First-principles data

At the rev-vdW-DF2 level, F6NO2P (No. 12) (ε_biax = -2% in the (001) plane) shows an atomic volume of 11.5 Å^3/atom. At the r²SCAN+D3(BJ) level, CaPS3 (No. 148) shows an atomic volume of 23.4 Å^3/atom. At the GGA-PBEsol level, Co7Pt (No. 225) (ε_biax = +2% in the (001) plane) shows an atomic volume of 11.4 Å^3/atom. At the PET-MAD-S 1.6+D3(BJ) (machine-learned potential) level, CS2 (No. 64) (pressurized to 2 GPa) shows an atomic volume of 20.9 Å^3/atom. At the MACE-MPA-0 (machine-learned potential) level, Cd3SSeTe (Imm2) shows an atomic volume of 30.8 Å^3/atom. In the lab, OPb (P4/nmm) shows a volume of 19.65 Å³/atom (30 K, diffraction). At the r²SCAN+rVV10 level, OPb (No. 186) shows an atomic volume of 19.3 Å^3/atom. According to GGA-PBEsol, N2TiZn (No. 122) has an atomic volume of 11.8 Å^3/atom. At the GGA-PBEsol level, F6In2Ti (No. 12) shows an atomic volume of 17.0 Å^3/atom. According to GGA-PBEsol, CoH6KZn (No. 149) (pressurized to 15 GPa) has an atomic volume of 7.5 Å^3/atom. At the GGA-PBEsol level, AlAs6Ga4In (No. 25) shows an atomic volume of 23.6 Å^3/atom. According to GGA-PBEsol, Ga5Zr3 (No. 47) has an atomic volume of 17.6 Å^3/atom. At the WC level, Cl6Na2Sn (No. 225) shows an atomic volume of 25.3 Å^3/atom.